DFT results

Calculations on Ru3Ge (Fm-3m) (at the lattice parameters of Fe3Ge) with WC yield a N(E) within ~0.2 eV of EF of 1.383 states/eV per atom, an average Fermi velocity of 2.363 10⁵ m/s and a largest atomic spin magnetic moment of 0.000 μ_B. With DFT (PBEsol), we obtain for SnZnNa2Cl6 (R3) an E_f of -1.4 eV atom⁻¹. With DFT (PBEsol), we obtain for ilmenite-type calcium tin oxide (strained +0.75% in shear between [1-100] and [11-20]) a computed band-gap energy of 3.0 eV. Experiment gives unstrained CaSnO3 (R-3) a band gap of 4.4 eV (powder, optical absorption). With DFT (r2SCAN), we obtain for Hg2Pb3S5 (C2/m) a volume per atom of 25 A^3/atom. Calculations on orthorhombic germanium(II) sulfide (strained +5.4% in shear between [100] and [010]) with PBEsol0 yield a computed lowest direct band-gap energy E_dir of 2.365 eV. In the lab, unstrained GeS (Pnma) shows a smallest direct gap of 1.59 eV (single crystal, 295 K, photoreflectance). Calculations on Al2GaInAu4S8 (Amm2) with SCAN (remark: doubtful: it includes the strain energy of another functional's geometry) yield an E_f of -0.6 eV atom⁻¹. Calculations on Ga5InN5As (P3m1) with GAM yield a N(E) within ~0.4 eV of EF of 0.103 states/eV per atom. With DFT (LDA), we obtain for chalcopyrite magnesium germanium diphosphide (external pressure of 4.5 GPa) a computed band-gap energy of 1.0 eV. When MgGeP2 (sphalerite, F-43m) at ambient pressure is measured, the band gap is 2.0 eV. With DFT (r2SCAN), we obtain for Sn3Si6C (Imm2) (+0.5% biaxial strain in the (001) plane) a d_max from Sn to its first coordination shell of 2.567 Å and a strain along the (001) plane normal of -0.393 %. Calculations on SO2 (sulfur(IV) oxide) (Aea2) (-2% axial strain in the [010] direction) with HSE06+D3 yield a d_max from S to its first coordination shell of 1.423 Å and an average Poisson strain of 0.594 %. With DFT (PBEsol), we obtain for Zr3Mo3Ge2Si (P-62m) an elastic stiffness constant C33 of 246.8 GPa, an elastic stiffness constant C44 of 107.8 GPa, a polycrystalline Poisson's ratio ν (Hill average) of 0.302, a polycrystalline longitudinal sound velocity of 6.019 km/s, a shear sound speed (polycrystalline) of 3.207 km/s and a Debye characteristic temperature from elastic data of 416.6 K. Calculations on Ni4PtMn (Cmmm) with PET-OMat-S (machine-learned potential) (remark: without LO-TO splitting) yield a highest optical phonon frequency at Γ of 255 1/cm.